CdAsP (I2₁2₁2₁), holes | r2SCAN + spin-orbit coupling (remark: The undoped crystal's own electrons and holes change the coefficient by 10 μV/K or more up to 10¹⁸ per cm³ at 900 K, and the second set's often at heavier doping and lower temperature too. Those values hang on the gap, and on giving electrons and holes the same relaxation time. r2SCAN usually makes a gap too narrow. HSE06 gives these bands a gap of 1.16 eV) | Seebeck coefficient S at T = 600 K and doping concentration 1e+18 cm⁻³: 612 μV K⁻¹ | Seebeck coefficient S at T = 600 K and doping concentration 1e+19 cm⁻³: 415 μV K⁻¹ | Seebeck coefficient S at T = 600 K and doping concentration 1e+20 cm⁻³: 223 μV K⁻¹ | Seebeck coefficient S at T = 600 K and doping concentration 1e+21 cm⁻³: 70 μV K⁻¹
MnSb₂S₄ (C2/m) | r2SCAN+rVV10 and HSE06 | maximum polar LO phonon wavenumber: 342 cm-1
gamma-lithium iron dioxide (I4₁/amd) | r2SCAN+U | heat of formation: -1.95 eV atom⁻¹; vs experiment: LiFeO2 (alloy, Fm-3m): formation enthalpy = -1.945 eV/atom (solution calorimetry)
tungstia (WO₃) (P2₁2₁2₁) | r2SCAN meta-GGA | calculated band-gap energy: 2.23 eV; vs experiment: WO3 (phase not stated): band gap = 2.8 eV (indirect, approximate)
C2H3N (Cmc21) | r2SCAN+rVV10 (remark: without LO-TO splitting) | highest phonon wavenumber at q = 0 (without LO–TO splitting): 3106 cm-1; vs experiment: highest zone-centre phonon = 2996 cm⁻¹ (81 K, infrared transmission)
Ca4Se3S (P4/mmm) | r2SCAN and r2SCAN+rVV10 | maximum polar LO phonon wavenumber: 313 cm-1
silver scandium sulfide AgScS₂ (C2/m) | r2SCAN meta-GGA | centroid of the Ag-projected phonon DOS: 67 cm-1 | centroid of the Sc-projected phonon DOS: 206 cm-1 | centroid of the S-projected phonon DOS: 241 cm-1
lithium cerium bromide Li₂CeBr₆ (P3̄1m) | r2SCAN+rVV10 | average volume per atom: 28.3 Å3/atom
yttrium bismuth oxide YBiO₄ (C2/c), electrons as charge carriers | HSE06 + spin-orbit coupling | maximum power factor divided by relaxation time at 300 K: 2.5 ×10¹⁰ W/(m K² s) | maximum power factor divided by relaxation time at 600 K: 6.9 ×10¹⁰ W/(m K² s) | maximum power factor divided by relaxation time at 900 K: 12 ×10¹⁰ W/(m K² s)
silver fluoride Ag₃F₄ (I4̄2d) | r2SCAN and HSE06 | elastic tensor component C11: 102 GPa | elastic tensor component C12: 48.7 GPa | elastic tensor component C13: 42.4 GPa | elastic tensor component C33: 70.4 GPa | elastic tensor component C44: 5.5 GPa | elastic tensor component C66: 21.9 GPa
ZnMnTeSe (R3m), at 300 K | r2SCAN+rVV10 | intragrain lattice thermal conductivity along a for a grain size of 100 nm: 5.6 W m⁻¹ K⁻¹ | lattice thermal conductivity along the b axis within a single 100 nm grain: 5.6 W m⁻¹ K⁻¹ | grain-interior phonon thermal conductivity parallel to c at 100 nm grain size: 3.9 W m⁻¹ K⁻¹
zinc phosphinate (Zn(H₂PO₂)₂) (Pmma) | r2SCAN+rVV10 | heat of formation: -1.23 eV atom⁻¹
copper germanide Cu₇Ge (Fm3̄m) | r2SCAN meta-GGA | average on-site force constant of Cu: 103 N/m | average on-site force constant of Ge: 115 N/m
calcium molybdenum oxide (CaMoO₄) (C2/m) | r2SCAN meta-GGA | wavenumber ν̃ of the most intense IR line: 735 cm-1 | absolute infrared intensity of the most intense band: 716 km/mol | total integrated IR intensity: 3944 km/mol | maximum polar LO phonon wavenumber: 997 cm-1
bismuth aluminum iridium oxide BiAlIrO₆ (P3̄1c) | r2SCAN meta-GGA (remark: without LO-TO splitting) | highest phonon wavenumber at q = 0 (without LO–TO splitting): 699 cm-1
CaLaAsTe (R3m), at 600 K | r2SCAN+rVV10 | median phonon mean free path for heat conduction: 17 nm | v_median of heat-carrying phonons: 1.9 km s⁻¹ | median relaxation time of heat-carrying phonons: 8.3 ps